Computed values

formula  space group  case  theory  result  experiment
TiHfSr₂O₆  P4/mmm  -  DFT-r2SCAN  cell parameter a 5.660 Å; length of lattice vector c 4.031 Å; volumetric mass density 6.399 g/cm³; average nearest-neighbor distance 2.145 Å  -
MnMgSe₂  Cm  +1% biaxial strain in the (001) plane  DFT-PBE  cell parameter a 15.65 Å; unit cell dimension b 4.276 Å; length of lattice vector c 9.872 Å; volumetric mass density 3.706 g/cm³; average nearest-neighbor distance 2.568 Å; minimum first-shell distance around Se 2.545 Å  -
PtZrSe₄  P-3m1  -1% uniaxial strain along [11-20]  PBE+D3(BJ)  cell parameter a 3.728 Å; length of lattice vector c 11.11 Å; volumetric mass density 7.528 g/cm³; average nearest-neighbor distance 2.597 Å; minimum first-shell distance around Pt 2.510 Å; largest Pt–ligand distance in the first coordination shell 2.516 Å  -
NiCu₃Mn₂O₆  C2/m  -  PBE+U  cell parameter a 5.379 Å; unit cell dimension b 9.035 Å; length of lattice vector c 5.952 Å; β (conventional cell) 106.0 degrees  -
TaRuPb₂O₆  Fm-3m  at 4 GPa  DFT-PBEsol  cell parameter a 7.910 Å; volumetric mass density 10.63 g/cm³; average nearest-neighbor distance 2.140 Å; average distance from the Ru site to its 6 nearest neighbors 1.980 Å  -
Ga₂InSc₂N₅  R-3m  +1.5% biaxial strain in the (0001) plane  DFT-PBE  cell parameter a 3.210 Å; length of lattice vector c 38.14 Å; volumetric mass density 6.062 g/cm³; average nearest-neighbor distance 2.228 Å; minimum first-shell distance around In 2.337 Å; largest In–ligand distance in the first coordination shell 2.337 Å  -
Ti₃SrBa₂O₉  P4mm  -  DFT-PBE  cell parameter a 3.966 Å; length of lattice vector c 12.39 Å; volumetric mass density 5.537 g/cm³; average nearest-neighbor distance 2.079 Å  -
diamond cubic Si  Fd-3m  at 3 GPa  DFT-PBE  cell parameter a 5.412 Å; volumetric mass density 2.354 g/cm³; average nearest-neighbor distance 2.343 Å  Si (diamond type, Fd-3m) at ambient pressure: density 2.33 g/cm³; Si (face-centred cubic, Fd-3m) at ambient pressure: a = 5.43 Å
zinc-blende ZnO  -  -  DFT-PBE  cell parameter a 4.613 Å; volumetric mass density 5.508 g/cm³; average nearest-neighbor distance 1.997 Å; minimum first-shell distance around O 1.997 Å; largest O–ligand distance in the first coordination shell 1.997 Å  a = 4.47 Å (zinc-blende); ZnO (P63mc): density 5.61 g/cm³ (theoretical density)
orthorhombic perovskite SnSrO₃  Pnma  -  DFT-PBE  cell parameter a 5.813 Å; unit cell dimension b 8.181 Å; length of lattice vector c 5.777 Å; volumetric mass density 6.149 g/cm³; average nearest-neighbor distance 2.178 Å; minimum first-shell distance around Sr 2.516 Å  a = 4.033 Å (on the paper's own axes), density 6.56 g/cm³ (orthorhombic, powder, X-ray density)
Ga₂TeS  Fmmm  at 3 GPa  DFT-r2SCAN  cell parameter a 6.356 Å; unit cell dimension b 10.69 Å; length of lattice vector c 10.99 Å; volumetric mass density 5.324 g/cm³; average nearest-neighbor distance 2.594 Å; minimum first-shell distance around S 2.293 Å  -
Al₄Sr  I4/mmm  -  DFT-PBEsol  cell parameter a 4.413 Å; length of lattice vector c 11.20 Å; volumetric mass density 2.979 g/cm³; average nearest-neighbor distance 2.780 Å  a = 4.459 Å, density 2.948 g/cm³ (X-ray density)
Rb2CoSe2O6  C2/m  -  PBE+U  cell parameter a 9.823 Å; unit cell dimension b 5.624 Å; length of lattice vector c 7.359 Å; β (conventional cell) 116.0 degrees  -
HfSiCSn  R3m  at 3 GPa  DFT-PBE  cell parameter a 3.224 Å; length of lattice vector c 47.32 Å; volumetric mass density 7.889 g/cm³; average nearest-neighbor distance 2.255 Å; mean first-shell distance at the Hf site 3.024 Å  -
Ba₂H₃NO₆  P-62m  +3.6% biaxial strain in the (0001) plane  DFT-PBEsol  cell parameter a 7.140 Å; length of lattice vector c 3.679 Å; volumetric mass density 3.963 g/cm³; average nearest-neighbor distance 1.376 Å; minimum first-shell distance around Ba 2.784 Å; largest Ba–ligand distance in the first coordination shell 3.091 Å  unstrained Ba2H3NO6 (P-62m): a = 6.907, c = 3.803 Å (single crystal, single-crystal X-ray diffraction)
PtNiSi  P63/mmc  at 10 GPa  DFT-PBEsol  cell parameter a 3.933 Å; length of lattice vector c 5.347 Å; volumetric mass density 13.07 g/cm³; average nearest-neighbor distance 2.392 Å  -